Simulation summary

GGA-PBE run on Al₄P₂AsSb (Cm) (remark: doubtful: it includes the strain energy of another functional's geometry) finished: formation energy = -0.44 eV per atom
PET-MAD-S 1.6 (machine-learned potential) run on Li3Ag2F5 (Immm) finished: formation energy = -2.34 eV per atom
GGA-PBE run on Ga₃P₂As (P3m1) finished: formation energy = -0.38 eV per atom
LDA run on AgAlNF (P3m1) (remark: doubtful: it includes the strain energy of another functional's geometry) finished: formation energy = -0.44 eV per atom
LDA run on L12 PtCu₃ finished: formation energy = -0.12 eV per atom; vs expt.: formation enthalpy = -43.19 kJ/mol, or -0.1119 eV/atom (powder, direct synthesis calorimetry)
PET-OMAD-S (machine-learned potential) run on PbZn2SeTe2 (Imm2) finished: formation energy = -0.33 eV per atom
r²SCAN run on MnGeO₄ (Cmmm) (remark: not the ground state; doubtful: it includes the strain energy of another functional's geometry) finished: formation energy = -1.94 eV per atom
SevenNet-0 (machine-learned potential) run on LuTbCr₄ (F4̄3m) finished: formation energy = 0.14 eV per atom
GGA-PBEsol run on NbMoCSi (R3m) finished: formation energy = -0.31 eV per atom
GGA-PBEsol run on La4O4SSe (P2/m) finished: formation energy = -3.21 eV per atom
GGA-PBEsol run on Th₂PO₂I (P4mm) finished: formation energy = -2.59 eV per atom
vdW-DF run on Ge₂Sc₂Te₅ (Cm) finished: formation energy = -0.75 eV per atom
GGA-PBE run on Pt₃Cd₃Ge₂ (Pmm2) (remark: doubtful: it includes the strain energy of another functional's geometry) finished: formation energy = -0.09 eV per atom
optB88-vdW run on Sr₂SnZrO₆ (I4/m) (remark: doubtful: it includes the strain energy of another functional's geometry) finished: formation energy = -3.21 eV per atom
GGA-PBEsol run on AlNbO₄ (P2₁/c) finished: formation energy = -2.68 eV per atom
GGA-PBE run on Ca2Y2CP2 (P-6m2) (remark: doubtful: it includes the strain energy of another functional's geometry) finished: formation energy = -0.65 eV per atom